Simulation summary

At the sX-LDA level, an AgIn2Te3I(0 1 0) slab (space group Cm, monoclinic) (11.1-Å-thick slab) shows a calculated E_gap of 0.9 eV.

At the HSE06 level, a NaHgF3(11-20) slab (space group R3c, rhombohedral) (11.7-Å-thick slab) shows a calculated E_gap of 3.8 eV.

At the HSE06 level, a slab cut parallel to the (10-11) plane of SrO (approx. thickness 15 Å, Se instead of the outermost O) shows a calculated E_gap of 1.7 eV.

According to HSE06+D3, an ultrathin sheet of ordered Hf0.5Zr0.5S2 (space group C2/m, monoclinic) (1L) has a calculated E_gap of 2.0 eV.

According to BLYP, Ba2FeNbO6 (space group Fm-3m, cubic) (remark: not the ground state; doubtful: the gap is so narrow that the bands may be crossed or inverted) has a calculated E_gap of 0.1 eV.

According to N12-SX, Zn2AgF5 (space group Cmcm) has a calculated E_gap of 3.3 eV.

At the LDA level, a slab cut parallel to the (0001) plane of Rh2Ni3 (roughly 10 Å in thickness, a {111} face of the cubic parent, outermost nickel substituted with platinum) shows a calculated E_gap of 0.0 eV.

According to HSE12, the (110) surface of BeGeN2 (space group I-42d) (5.9 Å film) has a calculated E_gap of 3.9 eV. In experiments on bulk BeGeN2 (Pmc21), the band gap is 4.9 eV (powder, diffuse reflectance).

At the CAM-B3LYP level, CsIBr (space group Cm) (remark: doubtful: the step to a band edge, which was taken from another method's bands, may not hold here) shows a calculated E_gap of 5.4 eV.

According to r2SCAN+rVV10, an ordered PdGe0.5Si0.5(1 1 0) slab (space group P4mm, tetragonal) (4.8-Å-thick slab) has a calculated E_gap of 0.0 eV.

According to RS-DDH, Be2SiCN4 (space group I-4, tetragonal) has a calculated E_gap of 5.4 eV.

According to r2SCAN, a Ba2SH2(11-20) slab (space group P-3m1, trigonal) (8.9-Å-thick slab) has a calculated E_gap of 2.6 eV.

According to HSE06, a Ni3AgSn3(0 1 0) slab (space group Cm, monoclinic) (4.1-Å-thick slab) has a calculated E_gap of 0.0 eV.

According to HSE06, the (10-10) surface of Fe7Co2 (space group P-3m1) (3.4 Å film) has a calculated E_gap of 0.0 eV.

According to HISS, a (001) film of Ti3Ni (about 8 Å thick) has a calculated E_gap of 0.0 eV.

At the HSE06 level, a Mg2NiGa3(0 1 0) slab (space group Cmcm, orthorhombic) (4.2-Å-thick slab) shows a calculated E_gap of 0.0 eV.

At the HISS level, a cubic Mn2FeGa(1 1 0) slab (4.0-Å-thick slab) shows a calculated E_gap of 0.0 eV.

At the MS-PBEl level, ordered Hf1.5Ti1.5Al0.25In0.75 (space group Fmm2, orthorhombic) shows a calculated E_gap of 0.0 eV.

At the PBEsol level, the (100) surface of V2GeO6 (space group C2/m) (13.8 Å film) shows a calculated E_gap of 0.0 eV.

According to HSE06, the (110) surface of VPd2Cu (space group P4/mmm) (3.8 Å film) has a calculated E_gap of 0.0 eV.

At the HSE06 level, quaternary Heusler MnRhCoSn (space group F-43m, cubic) shows a calculated E_gap of 0.0 eV.

According to HSE06, an ordered Cd0.6Hg0.4Se0.2Te0.8(11-20) slab (space group R3m, rhombohedral) (4.5-Å-thick slab) has a calculated E_gap of 2.4 eV.

According to rev-vdW-DF2, a slab cut parallel to the (100) plane of Y4ScSb5 (roughly 14 Å in thickness, corresponding to a {310} face of the cubic parent) has a calculated E_gap of 0.0 eV.

At the v2-sregTM level, MoPt2 (space group Immm, orthorhombic) shows a calculated E_gap of 0.0 eV.

According to HSE06, the (100) surface of BaPtIn3 (space group P4/nmm) (4.8 Å film) has a calculated E_gap of 0.0 eV.

At the rev-vdW-DF2 level, InGaNAs (space group Cm, monoclinic) shows a calculated E_gap of 0.0 eV.

According to HSEsol, an ultrathin sheet of ordered Hf0.75Ti0.25Se2 (space group R-3m, rhombohedral) (2-layer stack) has a calculated E_gap of 0.7 eV.

According to vdW-DF2, a LaFeSn3(1 0 0) slab (space group I4mm, tetragonal) (9.3-Å-thick slab) has a calculated E_gap of 0.0 eV.

At the PBEsol level, ordered Sc2SiTe0.5Se0.5 (space group P2/m, monoclinic) shows a calculated E_gap of 0.0 eV.

At the HSE06 level, a slab cut parallel to the (11-20) plane of YbHg2 (approximately 10 Å thick) shows a calculated E_gap of 0.0 eV.

At the BEEF-vdW level, the (111) surface of Ti6Al2C (space group Fm-3m) (14.1 Å film) shows a calculated E_gap of 0.0 eV.

According to r2SCAN, YScSe2O6F2 (space group Pm, monoclinic) has a calculated E_gap of 4.1 eV.